First-principles data

Calculations on ordered MgS0.75Te0.25 (space group Pm, monoclinic) with r2SCAN meta-GGA yield an a-axis lattice constant of 9.725 Å, a lattice parameter b of 4.173 Å and a cell length c of 9.897 Å.
With GGA-PBEsol, we obtain for Al2In2N3P (space group Cm, monoclinic) an a-axis lattice constant of 12.70 Å, a lattice parameter b of 3.501 Å, a cell length c of 6.019 Å, a mass per unit volume of 4.925 g cm⁻³, a mean distance to the closest neighbouring atom of 2.019 Å and a lattice parameter β (conventional cell) of 116.0 degrees.
With r2SCAN meta-GGA, we obtain for a substitutional silicon impurity at the phosphorus site (SiP) (site 1 of 3) in In3P2Sb (space group C222, orthorhombic) (x_Si = 12.5%) an a-axis lattice constant of 6.106 Å, a lattice parameter b of 18.41 Å, a cell length c of 6.146 Å, an average bond length at the dopant site (4 nearest neighbors) of 2.574 Å and a relative variation of the volume per atom of 0.498 %.
Calculations on a substitutional boron impurity at the carbon site (BC) in Hf2CN (space group P4/mmm, tetragonal) (x_B = 25%) with GGA-PBEsol yield an a-axis lattice constant of 3.232 Å, a cell length c of 4.562 Å, an average bond length at the dopant site (6 nearest neighbors) of 2.298 Å and a relative variation of the volume per atom of 1.289 %.
Calculations on ordered Ga0.6Al0.4As (space group Cm, monoclinic) with r2SCAN meta-GGA yield an a-axis lattice constant of 6.948 Å, a lattice parameter b of 4.013 Å and a cell length c of 16.52 Å.
Calculations on Ga substituting for Ge (site 2 of 2) in R8 Ge (space group R-3) (1 in 32) with GGA-PBE yield an a-axis lattice constant of 9.981 Å, a cell length c of 5.981 Å, an average bond length at the dopant site (4 nearest neighbors) of 2.521 Å and a relative variation of the volume per atom of -0.337 %.
With r2SCAN meta-GGA, we obtain for Pb substituting for In in InGa2PAs2 (space group P3m1) (1 in 4) an a-axis lattice constant of 4.085 Å, a cell length c of 10.07 Å, an average bond length at the dopant site (4 nearest neighbors) of 2.692 Å and a relative variation of the volume per atom of 2.088 %.
Calculations on Pd2NiCo3Fe3 (space group P31m, trigonal) with GGA-PBEsol yield an a-axis lattice constant of 4.435 Å, a cell length c of 6.229 Å, a mass per unit volume of 9.636 g cm⁻³, a mean distance to the closest neighbouring atom of 2.490 Å and a minimum atomic pair distance r_min of 2.454 Å.
Calculations on As substituting for S in a sheet of WS2 (1 in 24) with r2SCAN meta-GGA yield an a-axis lattice constant of 3.186 Å, a vertical height h between the lowest and highest atoms of 3.360 Å, an average bond length at the dopant site (3 nearest neighbors) of 2.565 Å and a change in the in-plane area per atom of 0.220 %.
Calculations on Rb2Hf2O5 (space group P4/mmm) with GGA-PBEsol yield an a-axis lattice constant of 4.021 Å and a cell length c of 8.965 Å.
Calculations on Pb3S2Se (space group P2/m, monoclinic) with GGA-PBEsol yield an a-axis lattice constant of 7.312 Å, a lattice parameter b of 4.222 Å and a cell length c of 10.34 Å.
With PBE+D3(BJ), we obtain for δ-GaSe (space group P63mc, hexagonal) an a-axis lattice constant of 3.778 Å, a cell length c of 31.83 Å, a mass per unit volume of 5.019 g cm⁻³, a mean distance to the closest neighbouring atom of 2.467 Å and an average layer-to-layer distance of 7.958 Å. When it is measured, a = 3.755, c = 31.99 Å (δ, single crystal, X-ray diffraction). When GaSe (hexagonal, layered) is measured, the density is 5.03 g/cm³.
Calculations on GaAuO2 (space group P63/mmc, hexagonal) with GGA-PBE yield an a-axis lattice constant of 3.053 Å and a cell length c of 12.44 Å.
With GGA-PBE, we obtain for δ-Pd2Al3 (space group P-3m1) an a-axis lattice constant of 4.233 Å and a cell length c of 5.235 Å. Measurements on it find a = 4.227, c = 5.167 Å.
Calculations on As substituting for Ge (next to 2 Si and 2 Sn) in SnSi3Ge4 (space group Pmm2) (1 in 16) with GGA-PBEsol yield an a-axis lattice constant of 4.000 Å, a lattice parameter b of 8.100 Å, a cell length c of 5.683 Å, an average bond length at the dopant site (4 nearest neighbors) of 2.545 Å and a relative variation of the volume per atom of 0.140 %.
Calculations on a substitutional oxygen impurity at the nitrogen site (ON) (next to 1 In, 3 Sc and 2 Y) in InSc2YN4 (space group P2/m, monoclinic) (x_O = 12.5%) with r2SCAN meta-GGA yield an a-axis lattice constant of 5.681 Å, a lattice parameter b of 3.277 Å, a cell length c of 5.743 Å, an average bond length at the dopant site (6 nearest neighbors) of 2.362 Å and a relative variation of the volume per atom of -0.427 %.
With GGA-PBEsol, we obtain for a substitutional gallium impurity at the indium site (GaIn) (site 2 of 2) in bixbyite In2O3 (space group Ia-3, cubic) (1-in-16 replacement) an a-axis lattice constant of 10.12 Å, an average bond length at the dopant site (6 nearest neighbors) of 2.040 Å and a relative variation of the volume per atom of -1.599 %.
Calculations on AgSb2AlTe5 (space group P3m1, trigonal) with r²SCAN+rVV10 yield an a-axis lattice constant of 4.194 Å and a cell length c of 17.05 Å.
Calculations on Sn substituting for Ga (site 1 of 3) in Ga3Al3P2As4 (space group P3m1) (1 in 9) with GGA-PBEsol yield an a-axis lattice constant of 3.974 Å, a cell length c of 19.57 Å, an average bond length at the dopant site (4 nearest neighbors) of 2.594 Å and a relative variation of the volume per atom of 1.726 %.
Calculations on hcp Co (space group P63/mmc) with GGA-PBE yield an a-axis lattice constant of 2.490 Å, a cell length c of 4.025 Å, a mass per unit volume of 9.054 g cm⁻³, a mean distance to the closest neighbouring atom of 2.473 Å and a mean Co–neighbor distance (12 nearest neighbors) of 2.482 Å. Measurements on Co (P63/mmc) find a = 2.51 Å (hcp, 298 K) and a density of 8.9 g/cm³ (α, hcp, 293 K).
With GGA-PBE, we obtain for fcc Pd an a-axis lattice constant of 3.941 Å, a mass per unit volume of 11.54 g cm⁻³, a mean distance to the closest neighbouring atom of 2.787 Å and a minimum atomic pair distance r_min of 2.787 Å. As measured, it has a = 3.881 Å (fcc, 298 K) and a density of 12.02 g/cm³ (cubic, 293 K).
Calculations on HgCdSeTe (space group R3m, rhombohedral) with GGA-PBEsol yield an a-axis lattice constant of 4.466 Å, a cell length c of 21.81 Å, a mass per unit volume of 6.869 g cm⁻³, a mean distance to the closest neighbouring atom of 2.682 Å and a minimum atomic pair distance r_min of 2.626 Å.
With r2SCAN meta-GGA, we obtain for a substitutional antimony impurity at the selenium site (SbSe) in B1 MgSe (1-in-16 replacement) an a-axis lattice constant of 5.500 Å, an average bond length at the dopant site (6 nearest neighbors) of 2.835 Å and a relative variation of the volume per atom of 2.007 %.
With r2SCAN meta-GGA, we obtain for TiSnPb2O6 (space group R3m, rhombohedral) an a-axis lattice constant of 5.687 Å and a cell length c of 14.02 Å.
With DFT-LDA, we obtain for Al substituting for B in a sheet of BN (1 in 16) an a-axis lattice constant of 2.507 Å, a vertical height h between the lowest and highest atoms of 1.036 Å, an average bond length at the dopant site (3 nearest neighbors) of 1.720 Å and a change in the in-plane area per atom of 1.632 %.
Calculations on TaTi3Si4 (space group Pmmm) with GGA-PBE yield an a-axis lattice constant of 3.602 Å, a lattice parameter b of 4.400 Å and a cell length c of 7.563 Å.
Calculations on a substitutional chlorine impurity at the selenium site (ClSe) in Mg3SeTe2 (space group C2/m, monoclinic) (x_Cl = 12.5%) with r2SCAN meta-GGA yield an a-axis lattice constant of 21.34 Å, a lattice parameter b of 4.113 Å, a cell length c of 7.100 Å, an average bond length at the dopant site (6 nearest neighbors) of 3.015 Å and a relative variation of the volume per atom of 0.801 %.
Calculations on NiCo3Si8 (space group Pm-3m, cubic) with GGA-PBE yield an a-axis lattice constant of 5.370 Å.
With r2SCAN meta-GGA, we obtain for Cd6S5Se (space group P3m1, trigonal) an a-axis lattice constant of 4.191 Å and a cell length c of 20.47 Å.
With GGA-PBE, we obtain for C substituting for N (site 1 of 4) in Sc5InN6 (space group Cmmm) (1 in 12) an a-axis lattice constant of 4.567 Å, a lattice parameter b of 13.78 Å, a cell length c of 4.539 Å, an average bond length at the dopant site (6 nearest neighbors) of 2.290 Å and a relative variation of the volume per atom of 0.881 %.
Calculations on Si substituting for Sb (5-fold site) in a sheet of BiSbTe3 (1 in 6) with GGA-PBEsol yield an a-axis lattice constant of 4.233 Å, a lattice parameter b of 23.84 Å, a vertical height h between the lowest and highest atoms of 3.958 Å, an average bond length at the dopant site (5 nearest neighbors) of 2.822 Å and a change in the in-plane area per atom of -1.279 %.
With GGA-PBE, we obtain for a substitutional germanium impurity at the arsenic site (GeAs) in ordered InAs0.75P0.25 (space group P-43m, cubic) (1-in-12 replacement) an a-axis lattice constant of 6.118 Å, an average bond length at the dopant site (4 nearest neighbors) of 2.628 Å and a relative variation of the volume per atom of 0.093 %.